Al2PAs in R3m was studied in PBE+D4, where its calculated smallest direct gap equals 2.272 eV.
Within HSE06@PBE, SnSi3Ge4 in P-43m (-2% biaxial strain parallel to (001)) is found to have a calculated smallest direct gap of 0.606 eV.
Within HSE06, Mg3Sb2 in Pn-3m is found to have a calculated smallest direct gap of 0.895 eV.
phosphorus pentoxide in Fdd2 was studied in PBEsol, where its calculated smallest direct gap equals 5.395 eV.
Within PBE0, KCsO in F-43m (+1.6% biaxial strain parallel to (111)) is found to have a calculated smallest direct gap of 4.517 eV.
Measurements on unstrained CdSnO3 (Pnma) find an optical gap of 3.0 eV (at an unstated temperature). Within HSE06@PBE, CdSnO3 in C2/m (+2% biaxial strain in the (010) plane) is found to have a calculated smallest direct gap of 1.910 eV.
Cd6SSe5 in R3 was studied in PBEsol, where its calculated smallest direct gap equals 0.608 eV.
Within r2SCAN, SnBa3I8 in P3m1 is found to have a calculated smallest direct gap of 2.271 eV.